| Compound | Space group | System | lab value | Theory | Remark | Result |
|---|---|---|---|---|---|---|
| ordered Mg₀.₅Zn₀.₅SiO₃ | R3 | - | - | GW (G₀W₀@PBEsol) | - | calculated smallest direct gap 7.643 eV |
| YNbO4 | P21/c | -1.5% biaxial strain in the (100) plane | - | GGA-PBEsol | - | longest distance from Nb to its first shell of neighbours 2.018 Å; strain normal to the (100) plane 1.310 % |
| TiWO₄ | Cmmm | - | - | GGA-PBE | - | density of states within about 0.2 eV of the Fermi level 0.627 states/eV per atom |
| gamma-silicon nitride | - | -1% biaxial strain in the (001) plane | unstrained Si3N4 (Fd-3m): band gap = 4.85 eV (powder, soft X-ray emission and absorption) | HSE06@PBE | - | calculated band gap 4.63 eV |
| CuAu-ordered Al₀.₅Ga₀.₅As | P4̄m2 | +0.5% uniaxial strain along [100] | - | LDA | - | energy relative to the unstrained cell 0.190 meV/atom; uniaxial stress, positive in tension 0.566 GPa |
| MgSiPAs | R3m | +3% biaxial strain in the (0001) plane | - | GGA-PBEsol | - | density of states within about 0.2 eV of the Fermi level 0.336 states/eV per atom; mean Fermi velocity 2.991 10⁵ m/s; mean in-plane stress, positive in tension 2.598 GPa |
| ordered Sc₀.₅Ga₀.₅N | P4/mmm | - | - | GGA-PBEsol | - | lattice constant a 3.082 Å; lattice constant c 4.390 Å; density 5.682 g/cm³; mean distance to the nearest neighbour 2.179 Å |
| GeBiSbS₄ | R3m | - | - | LDA | - | hole mass (harmonic mean over directions) 0.247 m_e |
| CoPdSi4 | R-3m | - | - | AM05 | doubtful: the average over energy may be far from the value at the Fermi level itself, and can even change the other way | density of states within about 0.4 eV of the Fermi level 0.233 states/eV per atom |
| Li2CO3 | P63/mmc | - | - | mBJ | - | electron effective mass 3.14 m_e |
| Al₂Ni | P2₁/m | +1.12% shear strain between [100] and [010] | - | EAM (force field) | - | energy relative to the unstrained cell 0.321 meV/atom; shear stress 0.684 GPa |
| CuPt | P4mm | -3% uniaxial strain along [100] | - | LDA | - | density of states within about 0.2 eV of the Fermi level 0.743 states/eV per atom; uniaxial stress, positive in tension -7.158 GPa |